- Mg2Cd2HgTe5 (space group R3m): PBEsol (remark: without LO-TO splitting) highest zone-center phonon 269 cm-1
- Be2MgP2 (space group P-3m1, no. 164): r2SCAN bulk modulus 94 GPa
- zinc hexafluorostannate (space group R-3, no. 148): PET-OMat-S (machine-learned potential) volume 14.6 Å³/atom [expt.: volume = 13.55 Å³/atom (diffraction)]
- HfIrSn (space group F-43m, no. 216): HSE06 volume 21.1 Å³/atom
- Al3CuPd2 (space group P-3m1, no. 164): r2SCAN volume 13.8 Å³/atom
- PdRu2W (space group P4/mmm, no. 123): r2SCAN resistivity at 300 K 11.6 μΩ cm
- La4Sc2O9 (space group P-3m1): PBEsol hole mass (harmonic mean over directions) 1.740 m_e
- barium peroxide (space group Immm, no. 71): vdW-DF3-opt1 calculated band gap 1.92 eV
- F4Se3TeY4 (space group Cm, no. 8): r2SCAN hole mass (harmonic mean over directions) 0.438 m_e, highest zone-centre vibration of the computed cell 438.1 cm⁻¹, energy of mixing from YSeF and YTeF in the R-3m structure 6.840 meV/atom
- zirconium(IV) sulfide (space group C2/m, no. 12): HSE12 calculated smallest direct gap 2.223 eV
- Hf2ZrC (space group C2/m): MACE-MPA-0 (machine-learned potential) highest zone-centre vibration of the computed cell 545.2 cm⁻¹, energy of mixing from Zr3C and Hf3C in the Immm structure 1.985 meV/atom
- boron nitride (space group P-6m2, no. 187): r²SCAN+rVV10 (remark: doubtful) mean lattice thermal conductivity at 300 K 237.3 W/(m K), lattice thermal conductivity across the c axis at 300 K 353.1 W/(m K), lattice thermal conductivity along the c axis at 300 K 5.543 W/(m K), mean lattice thermal conductivity at 300 K with a single isotope of each element 297.8 W/(m K) [expt.: BN (P63/mmc): thermal conductivity = 390 W/(m K) (polycrystal, in the basal plane, 295 K, steady state); BN (cubic, F-43m): thermal conductivity = 6 W/(cm K) (polycrystal); BN (hexagonal (α-BN), P63/mmc): thermal conductivity = 2.9 W/(m K) (along c)]
- RbCu2VS4 (space group Ama2), +2.25% shear strain between [100] and [010]: r2SCAN calculated smallest direct gap 1.394 eV [expt.: unstrained RbCu2VS4 (Ama2): band gap = 1.45 eV (optical measurement)]
- NaRbSe2Zn (space group I-4m2, no. 119): mBEEF formation energy -1.02 eV/atom
- SnPbS2 (space group P-3m1): PET-MAD-S 1.6 (machine-learned potential) volume 26.1 Å³/atom
- AlGa2InSb4 (space group I-42m, no. 121): HSE06 volume 30.5 Å³/atom